DFT results

When CsRbHCl (No. 160) ((0001) in-plane biaxial strain of -0.8%) is calculated with WC, the theoretical band gap is 3.19 eV. We ran GW (G0W0@r2SCAN) on GeSi$_5$C$_6$ (No. 157) and found that its theoretical band gap is 3.22 eV. When ordered Ba$_{0.5}$Ca$_{0.5}$Se (No. 166) is calculated with PBEsol+D3, the theoretical band gap is 1.87 eV. When In$_2$AlGaSe$_4$ (No. 1) ((001) in-plane biaxial strain of -1.6%) is calculated with HSE06 hybrid DFT, the theoretical band gap is 0.48 eV. When In$_4$Ga$_2$Sb$_3$As$_3$ (No. 156) is calculated with DFT-LDA, the theoretical band gap is 0.00 eV. When Sr$_2$AsI (No. 166) is calculated with TASK, the theoretical band gap is 2.70 eV. We ran HISS on BaSrCd$_4$In$_2$Ga$_2$ (No. 38) and found that its theoretical band gap is 0.00 eV. We ran HSE06 hybrid DFT on SrTe (No. 194) (under 1.5 GPa) and found that its theoretical band gap is 2.54 eV. When SrTe (Fm-3m) at ambient pressure is measured, the smallest direct gap is 3.6 eV (optical spectroscopy). We ran OFR2 on SrIn$_2$P$_2$ (No. 166) and found that its theoretical band gap is 0.48 eV. We ran HSE06 hybrid DFT on Sr$_2$Ag$_2$PSb (No. 38) (remark: doubtful) and found that its theoretical band gap is 0.23 eV. We ran PBEsol+DMFT on Y$_2$NiZn (No. 123) and found that its theoretical band gap is 0.00 eV. We ran DFT-LDA on CdAs$_2$PbO$_6$ (No. 146) and found that its theoretical band gap is 0.94 eV. We ran HSE03+SOC on NbRuNiAl (I-4m2) and found that its theoretical band gap is 0.00 eV. When HgBe3S2Se2 (Pmm2) (+1.6% biaxial strain in the (001) plane, other dimensions held) is calculated with HSE06 hybrid DFT, the theoretical band gap is 2.35 eV. When LaYTl$_2$S$_4$ (No. 10) ((001) in-plane biaxial strain of +2.4%) is calculated with HSE06 hybrid DFT, the theoretical band gap is 2.34 eV. We ran r2SCAN0 on Ga$_2$AlP$_3$ (No. 156) and found that its theoretical band gap is 3.12 eV.